crystal, space group, theory, result, measured
Li3CrV4O8, "C2/m, no. 12", r²SCAN+U, net magnetization 0.2 μ_B/atom, -
SrSO4, "Cmcm, no. 63", r²SCAN, size of the S NMR quadrupolar coupling CQ 0.580 MHz; highest-frequency S NQR line 0.290 MHz, "SrSO4 (Pnma): quadrupole coupling 1.31 MHz (for S, for ³³S, by solid-state NMR)"
C15H14O5S, "P-1, no. 2", HSE06, calculated VBM–CBM gap 3.6 eV, -
Na2V3F8, C2/m, r²SCAN+U shifted to the HSE06 gap, long-wavelength refractive index 1.47; ion-clamped dielectric constant 2.15; n at 589 nm 1.48; long-wavelength Δn 0.035; double refraction for 589 nm light 0.039; Abbe number Vd 59, -